Computed values

* zinc-blende GaSb (space group F-43m): GGA-PBE bulk modulus K 46 GPa; vs expt.: bulk modulus 57 GPa
* Sn4SeS7 (space group P3m1): MACE-MPA-0+D3(BJ) (machine-learned potential) bulk modulus K 40 GPa
* Mg5HgSTe3Se2 (space group Cm): MACE-MPA-0 (machine-learned potential) bulk modulus K 39 GPa
* Pd4Si3Ge (space group R3): PET-OMAD-S (machine-learned potential) bulk modulus K 156 GPa